{"formula": "Nb15In", "sg": "#221", "xc": "PET-OMat-S (machine-learned potential)", "bulk modulus [GPa]": 159}
{"formula": "Sn4GeTe5", "sg": "#166", "measured": "Sn0.8Ge0.2Te (alloy, Fm-3m): bulk modulus = 36.89 GPa (diamond-anvil synchrotron X-ray diffraction at room temperature)", "xc": "PET-OMat-S (machine-learned potential)", "bulk modulus [GPa]": 40}
{"formula": "BaMgPH", "sg": "P4/nmm", "case": "on the lattice of BaMgAsH", "xc": "r²SCAN", "bulk modulus [GPa]": 35}
{"formula": "CrIr4", "sg": "I4/m", "xc": "SevenNet-l3i5 (machine-learned potential)", "bulk modulus [GPa]": 335}
{"formula": "Y2MnS4", "sg": "Fd-3m", "xc": "GGA-PBEsol", "bulk modulus [GPa]": 69}
{"formula": "Ir7Sn", "sg": "#225", "case": "cell parameters taken from Pt7Sn", "xc": "GGA-PBEsol", "bulk modulus [GPa]": 247}
{"formula": "RhCo3Ni2Pt6", "sg": "#139", "xc": "GGA-PBEsol", "bulk modulus [GPa]": 257}
{"formula": "RhAg6", "sg": "#139", "xc": "PET-OMat-S (machine-learned potential)", "bulk modulus [GPa]": 101}
{"formula": "V7Ag", "sg": "#229", "xc": "GGA-PBEsol", "bulk modulus [GPa]": 193}
{"formula": "BaInSn4", "sg": "#71", "xc": "MACE-MPA-0 (machine-learned potential)", "bulk modulus [GPa]": 33}
{"formula": "MnPbF6", "sg": "P-1", "case": "on the lattice of MnSnF6", "xc": "r²SCAN", "bulk modulus [GPa]": 18}
{"formula": "In2CS", "sg": "#122", "xc": "r²SCAN", "bulk modulus [GPa]": 87}
{"formula": "TaP", "sg": "#225", "measured": "TaP (I41md): bulk modulus = 225 GPa (synchrotron XRD in a diamond anvil cell)", "xc": "GGA-PBEsol", "bulk modulus [GPa]": 199}
{"formula": "In3GaP2Sb2", "sg": "#38", "xc": "MACE-MPA-0 (machine-learned potential)", "bulk modulus [GPa]": 50}
{"formula": "Al4CN2O", "sg": "#121", "xc": "HSE", "bulk modulus [GPa]": 190}
{"formula": "La3Cu2Cd4", "sg": "#12", "xc": "PET-MAD-S 1.6 (machine-learned potential)", "bulk modulus [GPa]": 57}